Cs3Bi7O9Te3 (space group #173) by r²SCAN → shear modulus of elasticity 9 GPa, tensile modulus 22 GPa
tetragonal NiZn by r²SCAN → shear modulus of elasticity 70.4 GPa, tensile modulus 186 GPa
Sc3TiC2 (space group #51) by r²SCAN → shear modulus of elasticity 63 GPa, tensile modulus 156 GPa
Ba2AgO3 (space group Immm) by r²SCAN+rVV10 → shear modulus of elasticity 41 GPa, tensile modulus 107 GPa
Fe7Rh2Ga (space group #123) by r²SCAN → shear modulus of elasticity 87 GPa, tensile modulus 227 GPa
bcc Fe by r²SCAN → shear modulus of elasticity 66 GPa, tensile modulus 177 GPa [experiment: shear modulus = 78 GPa (polycrystal, 300 K), Young's modulus = 200 GPa (bcc, average)]
C14 LuTc2 by r²SCAN → shear modulus of elasticity 25 GPa, tensile modulus 72 GPa
SrIr2BeB (space group #43) by PBEsol → shear modulus of elasticity 51 GPa, tensile modulus 136 GPa